Calculated properties

According to DFT (LDA), TiNiSi (F-43m) has a conduction-band effective mass of 0.84 m0.
At the WC level, the lead zirconium tin oxide Pb2ZrSnO6 (Amm2) shows a theoretical band gap of 2.18 eV.
At the revPBE+D3 level, alpha-magnesium chloride shows a V/N of 22.5 A^3/atom. In the lab, it shows a volume of 21.88 Å³/atom (diffraction).
At the rigid-ion Morse (force field) level, SnGeO4 (I41md) ((001) plane strained biaxially by +3%) shows an E(ε) − E(0) of 24.17 meV per atom and a direction-averaged in-plane stress σ_ip (positive for tension) of 11.25 GPa.
At the DFT-PBE level, LaAlO3 (I4/mcm) (+2% uniaxial strain along [001]) shows a length of lattice vector a of 5.366 Å, a lattice parameter c of 7.838 Å, a density ρ of 6.296 g/cm3, a mean NN distance of 2.051 Å, a shortest O nearest-neighbour distance of 1.917 Å and a distance from oxygen to the furthest atom in its first coordination sphere of 1.960 Å. Measurements on unstrained LaAlO3 (perovskite, R-3c) find a density of 6.532 g/cm³ (from unit-cell volume).
At the optB86b-vdW level, the strontium lanthanum tantalum arsenide Sr2LaTaAs4 (C2/m) (+1% uniaxial deformation along [010]) shows a V/N of 26.2 A^3/atom.
According to SevenNet-l3i5 (machine-learned potential), the barium yttrium copper oxide Ba2YCu3O8 (P4/mmm) ((001) plane strained biaxially by -3%) has an E(ε) − E(0) of 20.86 meV per atom and a direction-averaged in-plane stress σ_ip (positive for tension) of -9.014 GPa.
At the DFT (LDA) level, HfZr4CN4 (R-3m) (+3% uniaxial deformation along [0001]) shows a V/N of 11.9 A^3/atom.